{"compound": "Hf3 Pt1 Ru2", "space_group": "No. 123", "method": "DFT-r2SCAN", "Drude plasma frequency [eV]": 5.00, "RMS Fermi velocity [×10⁵ m/s]": 5.30, "figure of merit ρ0λ [×10⁻¹⁶ Ω m²]": 11.2, "min. plasma freq. [eV]": 4.58, "highest plasma frequency ωp in any direction [eV]": 5.76, "ρλ along the most favorable axis [×10⁻¹⁶ Ω m²]": 8.37}
{"compound": "Br4 H2 Se2", "space_group": "No. 1", "method": "r2SCAN+rVV10", "m*h (∥ [1−10]) [m0]": 0.43, "effective mass of holes at 29° to the bc-plane normal [m0]": 1.8, "hole effective mass at 3° from the normal to the ab plane [m0]": 12}
{"compound": "Ag1 F9 Pd3", "space_group": "No. 15", "method": "DFT-r2SCAN", "volume per atom [Å3/atom]": 15.5}
{"compound": "O7 Pu1 Rb2 Ta2", "space_group": "No. 139", "method": "r2SCAN+U", "Fermi-level DOS projected onto Pu 6d orbitals (per eV per Pu atom)": 0.039, "Fermi-level DOS projected onto Pu 5f orbitals (per eV per Pu atom)": 3.22, "Fermi-level DOS projected onto Ta 5d orbitals (per eV per Ta atom)": 0.32, "Fermi-level DOS projected onto O 2p orbitals (per eV per O atom)": 0.024}
{"compound": "La6 O12 Ta1", "space_group": "No. 148", "method": "DFT-r2SCAN", "La 5d electron count per atom (filled states)": 1.1, "occupied La 5d band center relative to the Fermi level [eV]": -1.94, "La 4f electron count per atom (filled states)": 0.2, "occupied La 4f band center relative to the Fermi level [eV]": -0.99, "Ta 5d electron count per atom (filled states)": 2.3, "occupied Ta 5d band center relative to the Fermi level [eV]": -3.03}
{"compound": "Be2 Pa3 Si4", "space_group": "No. 12", "method": "DFT-r2SCAN", "Pa 6d electron count per atom (filled states)": 3.1, "occupied Pa 6d band center relative to the Fermi level [eV]": -2.94, "Pa 5f electron count per atom (filled states)": 1.6, "occupied Pa 5f band center relative to the Fermi level [eV]": -0.92, "Si 3p electron count per atom (filled states)": 2.5, "occupied Si 3p band center relative to the Fermi level [eV]": -3.56}
{"compound": "diarsenic trisulfide (As2S3)", "space_group": "No. 62", "method": "r2SCAN+rVV10", "mean net atomic charge of As from Bader analysis [e]": 0.91, "mean net atomic charge of S from Bader analysis [e]": -0.60}
{"compound": "K2TlNpS4", "space_group": "P2/m", "method": "r2SCAN+rVV10", "VB1–VB2 splitting in the spin channel of the VBM [eV]": 0.07}
{"compound": "In1 Ta7", "space_group": "No. 65", "method": "DFT-r2SCAN", "free-carrier plasma energy without interband screening [eV]": 4.26, "minimum unscreened plasma energy over polarizations [eV]": 3.49, "lowest volume plasmon energy Ep [eV]": 20.92, "plasmonic figure of merit −ε′/ε″ at 633 nm": 0.10, "percentage of solar radiation absorbed by an opaque slab [%]": 39, "fraction of daylight transmitted by a 10-nm-thick film [%]": 21}
{"compound": "Cl6 O1 Yb4", "space_group": "No. 186", "method": "DFT-r2SCAN", "bulk modulus K [GPa]": 47}
{"compound": "O12 P3 V1 Zr1", "space_group": "No. 161", "method": "DFT-r2SCAN", "enthalpy of formation [eV/atom]": -2.63}
{"compound": "Ba1 Se2 Te1", "space_group": "No. 21", "method": "r2SCAN+rVV10", "ε2 at 3 eV excluding the intraband (Drude) term": 4.5, "ε2 at 5 eV excluding the intraband (Drude) term": 4.4}
{"compound": "H4 Pd1 Sr2", "space_group": "No. 62", "method": "DFT-r2SCAN", "bulk modulus K [GPa]": 49}
{"compound": "Y4MgPdZn2", "space_group": "R-3m", "method": "DFT-r2SCAN", "Y 4d electron count per atom (filled states)": 2.4, "occupied Y 4d band center relative to the Fermi level [eV]": -1.69, "Pd 4d electron count per atom (filled states)": 9.3, "occupied Pd 4d band center relative to the Fermi level [eV]": -3.46, "Zn 3d electron count per atom (filled states)": 9.9, "occupied Zn 3d band center relative to the Fermi level [eV]": -7.12}
{"compound": "Br6 Fe2 Rb1", "space_group": "No. 5", "method": "r2SCAN+U+rVV10", "calculated smallest direct gap [eV]": 1.41}
{"compound": "Fe1 Na3 O9 Te2", "space_group": "No. 12", "method": "r2SCAN+U", "enthalpy of formation [eV/atom]": -1.50}
{"compound": "As2 Cs8 Te1", "space_group": "No. 71", "method": "r2SCAN+rVV10", "Cs 5p electron count per atom (filled states)": 5.9, "occupied Cs 5p band centre relative to the VBM [eV]": -10.13, "As 4s electron count per atom (filled states)": 1.8, "occupied As 4s band centre relative to the VBM [eV]": -8.29, "As 4p electron count per atom (filled states)": 4.8, "occupied As 4p band centre relative to the VBM [eV]": -0.34}
{"compound": "KInH", "space_group": "R-3m", "method": "r2SCAN+rVV10", "H 1s electron count per atom (filled states)": 1.3, "occupied H 1s band center relative to the Fermi level [eV]": -4.35}
{"compound": "Cm2Ti2O5S2", "space_group": "I4/mmm", "method": "r2SCAN shifted to the HSE06 gap", "RI (long-wavelength limit)": 2.47, "high-frequency dielectric constant": 6.09, "real part of the complex refractive index at 589 nm": 2.62, "optical anisotropy Δn in the long-wavelength limit": 0.004, "birefringence Δn at 589 nm": 0.012, "direct absorption edge (α = 1 μm⁻¹) [eV]": 2.75}
{"compound": "Mn1 Ru1 Si2 Y2", "space_group": "No. 115", "method": "DFT-r2SCAN", "DOS at the Fermi level [per eV per atom]": 0.38}
{"compound": "CsF·2H2O", "space_group": "No. 26", "method": "r2SCAN+rVV10 shifted to the HSE06 gap", "index of refraction for a-polarized light (589 nm)": 1.45, "nb(589 nm)": 1.44, "index of refraction along c at a wavelength of 589 nm": 1.45}
{"compound": "PbZrO3", "space_group": "R-3c", "method": "DFT-r2SCAN", "valence-band separation Ev1 − Ev2 [eV]": 0.68}
{"compound": "Al2 Cu4 Mg1 Ti1", "space_group": "No. 123", "method": "DFT-r2SCAN", "Drude plasma frequency [eV]": 4.62, "RMS Fermi velocity [×10⁵ m/s]": 6.55, "figure of merit ρ0λ [×10⁻¹⁶ Ω m²]": 15.7, "min. plasma freq. [eV]": 4.23, "highest plasma frequency ωp in any direction [eV]": 5.30, "ρλ along the most favorable axis [×10⁻¹⁶ Ω m²]": 11.3}
{"compound": "La1 Pt2 Sc1 Zn1", "space_group": "No. 119", "method": "DFT-r2SCAN", "mean net atomic charge of La from Bader analysis [e]": 1.61, "mean net atomic charge of Sc from Bader analysis [e]": 1.58, "mean net atomic charge of Pt from Bader analysis [e]": -1.61, "mean net atomic charge of Zn from Bader analysis [e]": 0.04}
{"compound": "Al1 Ni2 Ti2", "space_group": "No. 127", "method": "DFT-r2SCAN", "volume per atom [Å3/atom]": 13.8}
{"compound": "La2 Pt4 Sn3 Ti1", "space_group": "No. 115", "method": "DFT-r2SCAN", "Pt 5d electron count per atom (filled states)": 9.0, "occupied Pt 5d band center relative to the Fermi level [eV]": -3.62, "Sn 5s electron count per atom (filled states)": 1.4, "occupied Sn 5s band center relative to the Fermi level [eV]": -8.10, "Sn 5p electron count per atom (filled states)": 2.8, "occupied Sn 5p band center relative to the Fermi level [eV]": -3.34}
{"compound": "Ca3 Ni4 Zn4", "space_group": "No. 217", "method": "DFT-r2SCAN", "reflectivity (450 nm) [%]": 47, "reflectivity (550 nm) [%]": 58, "reflectivity (633 nm) [%]": 60, "reflectivity (650 nm) [%]": 62}
{"compound": "Ta3FeAl2C", "space_group": "Fd-3m", "method": "DFT-r2SCAN", "Drude plasma frequency [eV]": 1.84, "RMS Fermi velocity [×10⁵ m/s]": 2.81, "figure of merit ρ0λ [×10⁻¹⁶ Ω m²]": 44.5}
{"compound": "Ca1 O4 Sb2", "space_group": "No. 135", "method": "DFT-r2SCAN", "B/G": 2.74, "longitudinal sound velocity [km/s]": 3.68, "speed of sound (transverse waves) [km/s]": 1.82, "vm [km/s]": 2.04, "Debye temperature [K]": 229, "minimal lattice thermal conductivity (k_min) [W/(m K)]": 0.58}
{"compound": "Na2InAcI6", "space_group": "R3", "method": "r2SCAN+rVV10", "mean net atomic charge of Na from Bader analysis [e]": 0.87, "mean net atomic charge of In from Bader analysis [e]": 0.67, "mean net atomic charge of Ac from Bader analysis [e]": 2.05, "mean net atomic charge of I from Bader analysis [e]": -0.74}
{"compound": "C6H16Cl4MnN2", "space_group": "No. 11", "measured": "volume 10.61 Å³/atom (296 K, diffraction)", "method": "r2SCAN+rVV10", "volume per atom [Å3/atom]": 10.0}
{"compound": "Ca1 Co1 Ga6", "space_group": "No. 123", "method": "DFT-r2SCAN", "enthalpy of formation [eV/atom]": -0.31}